{"formula": "TiNbGe2Si2", "sg": "F222", "case": "(110) surface, 4.2 Å film", "xc": "rev-vdW-DF2", "density of states within about 0.2 eV of the Fermi level [states/eV per atom]": 0.475}
{"formula": "tetragonal YPtGa₃(100) surface", "sg": "I-4m2", "case": "4.1 Å film", "xc": "GGA-PBE", "density of states within about 0.2 eV of the Fermi level [states/eV per atom]": 0.720}
{"formula": "Pt2Pd3", "sg": "C2/m", "case": "(100) surface, 12.1 Å film", "xc": "WC", "density of states within about 0.2 eV of the Fermi level [states/eV per atom]": 2.035}
{"formula": "tetragonal LuBa₂Cu₃O₆(101) surface", "sg": "P4/mmm", "case": "10.9 Å film", "xc": "GGA-PBEsol", "density of states within about 0.2 eV of the Fermi level [states/eV per atom]": 0.367}
{"formula": "monoclinic NiFe", "sg": "C2/m", "observed": "NiFe (alloy, Fm-3m): ordered moment = 2.6 μB (for Fe, neutron diffuse scattering)", "xc": "GGA-PBE", "density of states within about 0.2 eV of the Fermi level [states/eV per atom]": 0.935, "mean Fermi velocity [10⁵ m/s]": 2.743, "spin polarisation near the Fermi level [%]": -64.40, "largest spin moment on one atom [μB]": 2.630}
{"formula": "HfRu", "case": "(110) film, about 11 Å thick, with Nb for the outermost Hf", "xc": "GGA-PBEsol", "density of states within about 0.2 eV of the Fermi level [states/eV per atom]": 0.573}
{"formula": "MoC", "sg": "F-43m", "case": "(110) surface, 6.6 Å film", "xc": "GGA-PBEsol", "density of states within about 0.2 eV of the Fermi level [states/eV per atom]": 0.602}
{"formula": "delta-TiN(001) surface", "case": "10.5 Å film", "xc": "vdW-DF-C09", "density of states within about 0.2 eV of the Fermi level [states/eV per atom]": 0.406}